Q: What does DFT (PBEsol) give for GeSi6 (R3m, No. 160) (-1% biaxial strain in the (0001) plane)?
A: The strain component in the direction normal to (0001) is 0.438 %.

Task: estimate the DFT (r2SCAN) result for Pb3ZrPtO7 (I4mm, No. 107) (remark: doubtful: it includes the strain energy of another functional's geometry).
Answer: ΔHf -1.63 eV/atom

Q: What does DFT (PBEsol) give for K5AgSe3 (P-62m, No. 189) (-0.75% biaxial strain in the (0001) plane) (remark: without LO-TO splitting)?
A: The ω_max(Γ) is 179 cm^-1.

Q: What does DFT (r2SCAN) give for AlCdInO4 (R3m)?
A: The directionally averaged hole effective mass (harmonic mean) is 2.746 m0.

Q: What does DFT (LDA) give for Ti2NiAl3 (Pmm2, No. 25)?
A: The electronic DOS in a window of about ±0.4 eV centered on the Fermi energy is 0.769 states/eV per atom.

Q: What does PBE+D3(BJ) give for In2SbI (P63mc, No. 186)?
A: The minimum optical phonon frequency ω_min at the Γ point (imaginary modes negative) is 12.10 cm^-1.

Q: What does MACE-MPA-0 (machine-learned potential) give for PdTe2 (P-3m1, No. 164) (+2% uniaxial strain along [1-100], other dimensions held)?
A: The minimum optical phonon frequency ω_min at the Γ point (imaginary modes negative) is 60.61 cm^-1.

Q: What does SevenNet-0 (machine-learned potential) give for InGa2N3 (Cm, No. 8) (+2% biaxial strain in the (100) plane)?
A: The strain energy is 8.147 meV/atom and the half-trace of the in-plane stress tensor (compression negative) is 4.891 GPa.

Q: What does DFT (PBEsol) give for GeSb2Se4 (R-3m, No. 166) (-1.5% biaxial strain in the (0001) plane)?
A: The strain energy is 0.566 meV/atom and the half-trace of the in-plane stress tensor (compression negative) is -0.375 GPa.

Task: estimate the DFT (LDA) result for CoGe (Pm-3m, No. 221) (remark: without LO-TO splitting).
Answer: ω_max(Γ) 180 cm^-1

Q: What does DFT (PBE) give for Ni3TeO6 (R3, No. 146) (spins ferromagnetic) (remark: doubtful: it includes the strain energy of another functional's geometry)?
A: The ΔHf is -0.71 eV/atom.
Experimentally, Ni3TeO6 (R3) has a formation enthalpy of -1265 kJ/mol (powder, 298 K, transpiration vapour pressure).

Task: estimate the DFT (r2SCAN) result for SiSn (Cm, No. 8) (+0.75% biaxial strain in the (001) plane).
Answer: lattice parameter a 14.14 Å, lattice constant b 4.242 Å, length of lattice vector c 5.998 Å, density ρ 4.488 g/cm³, average distance from each atom to its closest neighbor 2.502 Å and shortest Si–neighbor distance in the first coordination shell 2.362 Å

Task: estimate the PBE0@PBE result for R-Nb2O5 (C2/m, No. 12).
Answer: calculated smallest valence-to-conduction band gap at the same k-point 5.586 eV
Experimentally, Nb2O5 (orthorhombic, Pbam) has a band gap of 3.5 eV.

Task: estimate the DFT (LDA) result for ZnAu2PbSn2 (R3m, No. 160).
Answer: electronic DOS in a window of about ±0.2 eV centered on the Fermi energy 0.367 states/eV per atom

Task: estimate the LAK result for HfTi2ZrSi4 (Pmmm, No. 47) (remark: doubtful: it includes the strain energy of another functional's geometry).
Answer: ΔHf -0.37 eV/atom

Q: What does DFT (PBEsol) give for Ni4GeSi (P-6m2, No. 187) (at 7.5 GPa)?
A: The electronic DOS in a window of about ±0.2 eV centered on the Fermi energy is 0.555 states/eV per atom.

Q: What does revPBE+D3 give for wurtzite InAs?
A: The calculated bandgap is 0.00 eV.
In the lab, InAs (wurtzite, P63mc) shows a band gap of 0.48 eV (nanostructure, 10 K, polarized photocurrent spectroscopy).

Q: What does PET-OMat-S (machine-learned potential) give for Mg3MnO4 (C2/m, No. 12) (-1.5% uniaxial strain along [001])?
A: The strain energy is 1.750 meV/atom and the uniaxial stress (tension positive) is -3.755 GPa.

Task: estimate the MACE-MPA-0 (machine-learned potential) result for ZnSO4 (F-43m, No. 216).
Answer: ΔHf -1.54 eV/atom
Measurements on ZnSO4 (orthorhombic, Pnma) find a formation enthalpy of -980 kJ/mol.

Task: estimate the vdW-DF-cx result for Al3B5N8 (Pmm2) (remark: doubtful).
Answer: directionally averaged hole effective mass (harmonic mean) 1.249 m0

Q: What does r2SCAN+rVV10 give for VFeP2S6 (C2) (remark: doubtful: it includes the strain energy of another functional's geometry)?
A: The ΔHf is -0.66 eV/atom.

Task: estimate the DFT (r2SCAN) result for SrIn2Se4 (Cccm, No. 66).
Answer: calculated bandgap 2.23 eV

Q: What does MACE-MPA-0 (machine-learned potential) give for CoAuGa2Al2 (R-3m, No. 166)?
A: The mean atomic volume is 17.2 Å³/atom.

Q: What does PET-MAD-S 1.6 (machine-learned potential) give for zinc-blende SiGe?
A: The Voigt–Reuss–Hill shear modulus is 47.42 GPa, the Hill-averaged Young's modulus is 118.3 GPa, the E − E(Cm) is 7.82 meV/atom, the Voigt-Reuss-Hill Poisson ratio ν_VRH is 0.247, the Vickers hardness (empirical model) is 7.161 GPa and the longitudinal sound speed in the polycrystalline material is 6.013 km/s.